First-principles data

Calculations on the sodium tin oxide Na2SnO3 (C2/c) with HISS yield a computed band gap of 4.6 eV.
Calculations on monoclinic NiWO4 ((001) biaxial strain, ε_∥ = +2%, ε_⊥ = 0) with PBEsol+DMFT (remark: not the ground state) yield a computed band gap of 3.4 eV. Measurements on unstrained NiWO4 (wolframite, P2/c) find a band gap of 2.97 eV.
With HSE, we obtain for the barium hafnium vanadium oxide BaHfV2O8 (P-3m1) (+2% biaxial strain parallel to (10-10)) a computed band gap of 4.5 eV.
With r2SCAN-L, we obtain for wurtzite HgS a computed band gap of 0.0 eV. Experiment gives HgS (α (trigonal)) a band gap of 2.0 eV.
With ωB97X, we obtain for Sc2GaN3 (I4/mmm) (-1% biaxial strain in the (001) plane) a computed band gap of 6.3 eV.
Calculations on the scandium niobium selenide Sc4Nb3Se (Cmmm) with HSE yield a computed band gap of 0.0 eV.
Calculations on Hg2Be2SSe3 (P3m1) with evGW@r2SCAN yield a computed band gap of 0.9 eV.
With WC, we obtain for AgTlInAlF6 (F-43m) a computed band gap of 3.0 eV.
Calculations on the cesium potassium lutetium chloride Cs2KLuCl6 (Fm-3m) with r2SCAN0 yield a computed band gap of 7.7 eV.
Calculations on H (P6_3/mmc) (under 4 GPa) with r²SCAN yield a computed band gap of 7.2 eV. Measurements on H2 (solid, P63/mmc) at ambient pressure find a band gap of 15.0 eV (solid molecular hydrogen).
Calculations on In3GaP3As (Pm) (at 2 GPa) with LDA yield a computed band gap of 0.4 eV.
With HSE, we obtain for CuIn2 intermetallic (P4/mmm) a computed band gap of 0.0 eV.
With LDA (VWN), we obtain for Ta3W6NbMo2 intermetallic (Immm) a computed band gap of 0.0 eV.
With HSE12s, we obtain for the molybdenum nitride MoN (P6_3/mmc) (+1% [0001] uniaxial strain, lateral dimensions fixed) a computed band gap of 0.0 eV. Experiment gives unstrained MoN (hexagonal, ordered, P63mc) a band gap of 0 eV (a metal, no gap).
Calculations on GaAl2As2Sb (I-4m2) (at 1.5 GPa) with TASK yield a computed band gap of 1.9 eV.
Calculations on Mg5ZnSSe2Te3 (Pm) with PBEsol+D3(BJ) yield a computed band gap of 1.5 eV.
With HSE, we obtain for Ti2RuZn intermetallic (P4/mmm) (uniaxial [001] strain of -2%) a computed band gap of 0.0 eV.
Calculations on YZn2Ga2 intermetallic (I4/mmm) (under 1.5 GPa) with HSE yield a computed band gap of 0.0 eV.
With HSE, we obtain for A15 V3Ga (Pm-3n) (sheared by +5.4% between the [110] and [001] axes) a computed band gap of 0.0 eV. Experiment gives unstrained V3Ga (Pm-3n) a band gap of 0 eV (a metal, no gap).
Calculations on Ga2AsSb (P3m1) (at 6 GPa) with HSE yield a computed band gap of 0.3 eV. When GaAs0.5Sb0.5 (alloy, F-43m) at ambient pressure is measured, the band gap is 0.81 eV.
Calculations on Ga3AlPAs3 (R3m) (under 6 GPa) with HSE yield a computed band gap of 1.9 eV.
Calculations on the chromium indium boride Cr2InB2 (Cmmm) with HSE yield a computed band gap of 0.0 eV.
Calculations on the potassium lithium strontium phosphide K2Li2SrP2 (R-3m) with revTPSS yield a computed band gap of 0.0 eV.
With r2SCAN+rVV10, we obtain for Ba2Pd2Ag intermetallic (C2/m) a computed band gap of 0.0 eV.